Computed values

GGA-PBE gives BaTiO3 (space group Amm2) a calculated largest eigenvalue gap in the neighborhood of the Fermi level of 2.390 eV and a calculated ε(lowest unoccupied) − ε(highest occupied) of 2.390 eV. Experiment gives BaTiO3 (P4mm) a band gap of 3.3 eV (n-type). WC predicts that a sheet of HfSeTe (under +4.8% of biaxial strain in its plane) has a calculated largest eigenvalue gap in the neighborhood of the Fermi level of 0.483 eV and a calculated ε(lowest unoccupied) − ε(highest occupied) of 0.483 eV. r2SCAN meta-GGA gives ordered Hf0.75Zr0.25Se2 (space group P-3m1) a calculated largest eigenvalue gap in the neighborhood of the Fermi level of 0.462 eV and a calculated ε(lowest unoccupied) − ε(highest occupied) of 0.462 eV. PBE0@PBE predicts that SiO2 (space group P6_322) has a calculated largest eigenvalue gap in the neighborhood of the Fermi level of 8.055 eV and a calculated ε(lowest unoccupied) − ε(highest occupied) of 8.055 eV. Measurements on SiO2 (phase not stated) find a band gap of 9.0 eV (indirect). DFT-LDA gives a neutral O vacancy (next to 1 Ge) in Ba3GeO5 (space group I4/mcm) (36-atom cell) a calculated largest eigenvalue gap in the neighborhood of the Fermi level of 3.152 eV and a calculated ε(lowest unoccupied) − ε(highest occupied) of 3.152 eV. HSE06 hybrid DFT predicts that a neutral tellurium-site vacancy in ordered ZnSe0.5Te0.5 (space group R3m) (28-atom cell) has a calculated largest eigenvalue gap in the neighborhood of the Fermi level of 2.131 eV and a calculated ε(lowest unoccupied) − ε(highest occupied) of 2.131 eV. In the lab, undoped ZnSe0.5Te0.5 (alloy, F-43m) shows a band gap of 2.12 eV. PBE+D3(BJ) predicts that a neutral bismuth-site vacancy in BiTeI (space group P3m1) (27-atom cell) (remark: doubtful: the moment doesn't fit the electron count, so bands are partly filled on this k-mesh) has a calculated largest eigenvalue gap in the neighborhood of the Fermi level of 1.014 eV and a calculated ε(lowest unoccupied) − ε(highest occupied) of 0.000 eV. In experiments on undoped BiTeI (trigonal polar layered, P3m1), the band gap is 0.36 eV (optical spectroscopy). HSE06@PBE gives In2GaAlN4 (space group Pm) a calculated largest eigenvalue gap in the neighborhood of the Fermi level of 1.831 eV and a calculated ε(lowest unoccupied) − ε(highest occupied) of 1.831 eV. HSE06 hybrid DFT gives a neutral Hf vacancy (site 1 of 2) in Hf3ZrO8 (space group Pmm2) (24-atom cell) a calculated largest eigenvalue gap in the neighborhood of the Fermi level of 3.737 eV, a calculated ε(lowest unoccupied) − ε(highest occupied) of 0.894 eV, a net spin magnetisation per cell of 4 μ_B and a maximum site-projected spin moment of 0.744 μ_B. GGA-PBE gives a neutral O vacancy (next to 1 Zr) in Pb2ZrTiO6 (space group P4mm) (30-atom cell) a calculated largest eigenvalue gap in the neighborhood of the Fermi level of 1.245 eV and a calculated ε(lowest unoccupied) − ε(highest occupied) of 0.944 eV. HSE06 hybrid DFT predicts that strontium on the sodium site in NaH (space group I4/mmm) (under +1% of biaxial strain in the (001) plane, 1 in 16) has a calculated largest eigenvalue gap in the neighborhood of the Fermi level of 4.022 eV and a calculated ε(lowest unoccupied) − ε(highest occupied) of 0.000 eV. LAK gives ordered InP0.25Sb0.75 (space group Pmm2) a calculated largest eigenvalue gap in the neighborhood of the Fermi level of 0.219 eV and a calculated ε(lowest unoccupied) − ε(highest occupied) of 0.219 eV. HSE06@PBE predicts that a neutral tellurium-site vacancy (site 4 of 4) in a sheet of BiSbSeTe2 (20-atom cell) has a calculated largest eigenvalue gap in the neighborhood of the Fermi level of 0.560 eV and a calculated ε(lowest unoccupied) − ε(highest occupied) of 0.560 eV. rSCAN predicts that SnSi5C6 (space group P3m1) has a calculated largest eigenvalue gap in the neighborhood of the Fermi level of 1.105 eV and a calculated ε(lowest unoccupied) − ε(highest occupied) of 1.105 eV. r2SCAN+rVV10 gives neutral aluminum on the indium site in InScAlN3 (space group P3m1) (24-atom cell) a calculated largest eigenvalue gap in the neighborhood of the Fermi level of 1.993 eV and a calculated ε(lowest unoccupied) − ε(highest occupied) of 1.993 eV. HSE03 gives wurtzite ZnS (under -0.5% of biaxial strain in the (0001) plane) a calculated largest eigenvalue gap in the neighborhood of the Fermi level of 3.139 eV and a calculated ε(lowest unoccupied) − ε(highest occupied) of 3.139 eV. As measured, unstrained ZnS (2H, P63mc) has a band gap of 3.91 eV (2 K, gap at Gamma).